According to r2SCAN+rVV10, RaAg2Hg2S4 (I4/mcm) has a formation energy of -0.65 eV/atom.
At the r2SCAN meta-GGA level, the lithium manganese copper phosphide LiMn2CuP2 (P4_222) shows a largest altermagnetic splitting of 0.46 eV, a mean altermagnetic splitting of 0.119 eV and a lead of the best altermagnetic order over the best other of 25.0 meV per magnetic atom.
According to an independent-particle absorption spectrum (r2SCAN+rVV10, shifted to HSE06's gap), the barium scandium vanadium oxide Ba2ScVO6 (Fm-3m) (gap: HSE06, wavelength: 589, thickness: 500) has a Abbe number of 9.5.
According to r2SCAN meta-GGA, the Co-Pd compound CoPd2 (Immm) has a net magnetic moment of 0.91 μB/atom.
At the HSE06+D3 level, AlSeI (Pca2_1) shows a formation energy of -0.86 eV/atom.
At the HSE06 hybrid DFT level, the lanthanum copper indium selenide La2CuInSe5 (Cmc2_1) shows a computed least direct gap of 0.60 eV.
According to r2SCAN meta-GGA, the lanthanum gold antimonide LaAuSb (P6_3mc) has a formation energy of -1.04 eV/atom.
At the DFT (PBE) level, KTaB2O6 (Pmn2_1) shows a computed least direct gap of 3.86 eV.
According to DFT (PBE), Heusler ScCu2Al has a density of 5.52 g/cm³, an energy above competing phases of -39 meV/atom, a cohesive energy of 4.07 eV/atom and a states at Fermi level of 0.40 per eV per atom.
At the a learned potential level, O1-cobalt(IV) oxide (P-3m1) shows a height above the crystal of the lowest other structure that a search finds, as a learned potential alone relaxes both of -89 meV per atom.
At the DFT (PBE) level, the lanthanum silicide La5Si3 (I4/mcm) shows a density of 5.79 g/cm³, an energy above competing phases of -11 meV/atom, a cohesive energy of 4.96 eV/atom and a states at Fermi level of 1.08 per eV per atom. In the lab, it shows a density of 5.828 g/cm³ (X-ray).
At the DFT (PBE) level, Li2BC5 (P2/m) shows a volume of 7.9 Å³/atom.
At the DFT (PBE) level, lithium bisulfide (LiHS) (Pmc2_1) shows a volume of 16.0 Å³/atom. As measured, it has a volume of 15.81 Å³/atom (diffraction).
At the r2SCAN meta-GGA level, the Gd-Rh-Cd compound GdRh4Cd5 (P4/m) shows a density of 10.58 g/cm³, a cohesive energy of 3.41 eV/atom and a states at Fermi level of 0.31 per eV per atom.
According to r2SCAN meta-GGA, the lead copper nickel fluoride PbCuNiF6 (P2_1) has a largest atomic moment of 1.67 μB, a magnetisation of 0.00 T and a lead of parallel spins over the best other order of -53 meV per magnetic atom.
According to optB86b-vdW, vacancy-ordered double perovskite cesium hexaiodotellurate(IV) has a net magnetic moment of 0.00 μB/atom.
At the DD-RSH-CAM with spin-orbit coupling level, cadmium germanium nitride (CdGeN2) (I-42d) shows a computed excess of the least direct gap over the band gap by DD-RSH-CAM of 0.00 eV.
According to r2SCAN meta-GGA, Cr6ZnAs6Te (R3m) has a net magnetic moment of 0.02 μB/atom.
At the r2SCAN meta-GGA level, the V-Re-Ru compound V2ReRu (Fm-3m) shows a volume of 13.6 Å³/atom.
According to r2SCAN+D4, NH3S2Cl2 (P1) has a formation energy of -0.35 eV/atom.
According to r2SCAN meta-GGA, the uranium zirconium nitride UZrN2 (I4_1/amd) (remark: the magnetic order is undecided) has a net magnetic moment of 0.44 μB/atom.
According to r2SCAN+rVV10, trirutile-type lithium hexafluorogermanate has a formation energy of -3.01 eV/atom.
At the r2SCAN+U level, the barium iron oxide Ba3Fe2O5 (Immm) shows a formation energy of -2.36 eV/atom.
At the HSE06 hybrid DFT level, SrSeS (Ima2) shows a computed least direct gap of 2.80 eV.